According to r2SCAN, Y$_{3}$GaO [Pnma] has an incompressibility of 80 GPa.
According to r²SCAN+U, AgCu$_{6}$VMo$_{5}$O$_{24}$ [P1] has an incompressibility of 67 GPa.
According to r2SCAN, Y$_{4}$Si$_{3}$ [I$\bar{4}$3d] has an incompressibility of 73 GPa.
At the r2SCAN level, Na$_{6}$Hf$_{2}$O$_{7}$ [C2/c] shows an incompressibility of 86 GPa.
According to r2SCAN, CsCu$_{5}$Se$_{3}$ [Pmma] has an incompressibility of 34 GPa.
According to PBEsol, Zr3O [R-3c] has an incompressibility of 143 GPa.
According to r²SCAN+rVV10, gamma-disodium tetrafluoroberyllate [Pnma] has an incompressibility of 45 GPa.
At the r2SCAN level, cubic perovskite strontium chromite shows an incompressibility of 194 GPa. In experiments on it, the bulk modulus is 178 GPa (perovskite, 298 K, high-pressure x-ray diffraction).
At the r2SCAN level, wurtz-stannite Li$_{2}$CdSnS$_{4}$ shows an incompressibility of 39 GPa.
At the PBEsol level, Ti$_{2}$MoGe$_{2}$ [P4/mbm] shows an incompressibility of 172 GPa.
According to r2SCAN, TiV$_{6}$Mo$_{5}$ [P3m1] has an incompressibility of 199 GPa.
At the r2SCAN level, Pt$_{3}$Si$_{2}$ [Cmcm] shows an incompressibility of 219 GPa.
At the r²SCAN+U+rVV10 level, Sr$_{2}$CuO$_{2}$Br [R$\bar{3}$m] shows an incompressibility of 56 GPa.
At the r2SCAN level, LaNi$_{5}$In [P6$_{3}$/mmc] shows an incompressibility of 132 GPa.
At the r2SCAN level, La$_{2}$CuSi [Amm2] shows an incompressibility of 52 GPa.
According to r2SCAN, Ca$_{3}$Rh$_{7}$B$_{2}$ [R$\bar{3}$m] has an incompressibility of 144 GPa.
At the r2SCAN level, Fe6Ga2B [Fm-3m] shows an incompressibility of 150 GPa.
According to r2SCAN, CdGa4As4Se [R3m] has an incompressibility of 67 GPa.
At the r2SCAN level, AgZn$_{2}$BO$_{4}$ [I$\bar{4}$2m] shows an incompressibility of 165 GPa.
According to r2SCAN, LuAgSn [P$\bar{6}$2m] has an incompressibility of 84 GPa.
At the r2SCAN level, cubic calcium metastannate shows an incompressibility of 172 GPa. In the lab, CaSnO3 (Pnma) shows a bulk modulus of 166 GPa (powder, ultrasonic interferometry).
According to r²SCAN+rVV10, Sc3Ni2 [P4/mbm] has an incompressibility of 98 GPa.
At the r²SCAN+U+rVV10 level, AlCrCl$_{6}$ [C2] shows an incompressibility of 24 GPa.
At the r²SCAN+U level, SrMnTeO6 [P312] shows an incompressibility of 109 GPa.
At the r2SCAN level, Lu4Al2O9 [P21/c] shows an incompressibility of 151 GPa.
At the r2SCAN level, Cr4SiS8 [F-43m] shows an incompressibility of 69 GPa.
According to r2SCAN, KInTe$_{2}$ [I4/mcm] has an incompressibility of 19 GPa.
At the r²SCAN+rVV10 level, DyCuOSe [P4/nmm] shows an incompressibility of 98 GPa.
At the r2SCAN level, ZnGa$_{2}$SnP$_{4}$ [I$\bar{4}$2m] shows an incompressibility of 80 GPa.
At the r²SCAN+rVV10 level, Ba3CeSe7 [Imm2, no. 44] shows an incompressibility of 42 GPa.
At the r2SCAN level, ZnPt$_{3}$O$_{6}$ [Cmmm] shows an incompressibility of 221 GPa.
According to r2SCAN, Y$_{2}$IrZn [P2$_{1}$/m] has an incompressibility of 86 GPa.